Task: estimate the hybrid DFT (HSE06) result for hexagonal perovskite Ba5Ta4O15.
Answer: calculated energy gap 4.64 eV
Measurements on it find a band gap of 3.9 eV (layered perovskite type, powder).

Q: What does DFT (r2SCAN) give for HfZrCuSi4 (171) [Cmcm, No. 63]?
A: The γ_surf is 1.78 J m⁻².

Q: What does DFT (r2SCAN) give for Zr6RuBi2 [P-62m, No. 189]?
A: The magnetic moment is 0.00 μ_B/atom.

Q: What does DFT (r2SCAN) give for TaWB [Ima2]?
A: The magnetic moment is 0.00 μ_B/atom.

Task: estimate the hybrid DFT (HSE06) result for La2OS2 [P21/c, No. 14].
Answer: E_f -2.89 eV/atom

Q: What does DFT (r2SCAN) give for RaSc2O4 [Pnma, No. 62]?
A: The V/N is 13.9 Å3/atom.

Q: What does r2SCAN+U, scaled to measurement give for MgGeTeO6 [R3, No. 146]?
A: The r²SCAN+U emission energy Eem of Mn²⁺ is 2.05 eV.

Q: What does DFT (r2SCAN) give for CdZn4S5 [Cmc21, No. 36]?
A: The density is 4.30 g/cm3, the energy above the lowest-energy combination of other phases is 8 meV per atom and the cohesive energy of the solid is 3.10 eV/atom.

Q: What does DFT (r2SCAN) give for Y5HfRh6 [Immm]?
A: The bulk modulus B is 125 GPa.

Q: What does DFT (r2SCAN) give for a neutral O monovacancy (V_O) in calcite-type aluminium orthoborate (under oxygen-rich conditions)?
A: The formation energy is 7.19 eV.

Task: estimate the DFT (r2SCAN) result for double perovskite Ca3ReO6.
Answer: density 5.23 g/cm3, energy above the lowest-energy combination of other phases 6 meV per atom and cohesive energy of the solid 5.84 eV/atom

Q: What does r2SCAN+rVV10 give for NaGdS2 [R-3m]?
A: The magnetic moment is 0.00 μ_B/atom.
In experiments on it, the saturation moment per atom is 1.8 μB (powder, 0.5 K, SQUID magnetometry).

Q: What does DFT (r2SCAN) give for a neutral O vacancy in cubic ZrO2 [Fm-3m]?
A: The change in net spin moment caused by a single vacancy is 0.00 Bohr magnetons.

Q: What does DFT (r2SCAN) give for the (40-1) surface of NbAs2 [C2/m]?
A: The workfunction is 4.98 eV.

Q: What does DD-r2SCANH with spin-orbit coupling give for Ca2HgZn2Se5 [I-4m2]?
A: The DD-r²SCANH direct–fundamental gap difference Eg,dir − Eg is 0.00 eV.

Q: What does the study of adsorption in HSE06+D4 (starting from r2SCAN's structures) give for SmPdIn (0001) [P-62m, No. 189]?
A: The ΔE_ads of S (HSE06-D4) is -3.829 eV.

Q: What does r2SCAN, against HSE06's band edges give for Cu at an interstitial site (Cu_i) in La3GaO6 [Cmc21, No. 36]?
A: The donor level below the CBM is 1.55 eV, the ionization energy of the deepest defect level, measured from the nearer band edge is 1.81 eV and the acceptor energy level EA measured from the top of the valence band is 3.93 eV.

Q: What does DFT (r2SCAN) give for Pd8Ag [I4/mmm, No. 139]?
A: The E_f is 0.00 eV/atom.

Q: What does DFT (r2SCAN) give for gray antimony (Sb)?
A: The V/N is 31.6 Å3/atom.
Experimentally, Sb (R-3m) has a volume of 29.99 Å³/atom (78 K, diffraction).

Q: What does DFT (r2SCAN) give for Lu5Te7 [C2/m, No. 12]?
A: The bulk modulus B is 55 GPa.

Task: estimate the r2SCAN+U result for Cs2NiO2 (001) [I4/mmm, No. 139].
Answer: γ_surf 0.17 J m⁻²

Q: What does DFT (r2SCAN) give for Ca8Mg8SbO4(AsO4)7F8 (110) [C2, No. 5]?
A: The γ_surf is 1.03 J m⁻².

Task: estimate the DFT (r2SCAN) result for MgAl2Se4 [R-3m, No. 166].
Answer: bulk modulus B 27 GPa

Q: What does DFT (PBEsol) give for Zr2CSe MAX phase (0001)?
A: The workfunction is 5.04 eV.